Simulation summary

According to revPBE+D3, rock salt strontium monoselenide has a highest zone-center phonon frequency with LO-TO splitting of 205 cm⁻¹ and a ν$_{LO}$(Γ) of 205 cm⁻¹. Experimentally, it has a zone-centre LO phonon of 201 cm⁻¹.

At the r2SCAN0 level, yellow-phase CsSnI3 in Pnma shows a cell length a of 10.547 Å, a length of lattice vector b of 4.764 Å and a unit-cell parameter c of 17.930 Å. In the lab, it shows a = 10.35, b = 4.763, c = 17.684 Å (300 K, X-ray diffraction, on the paper's own axes).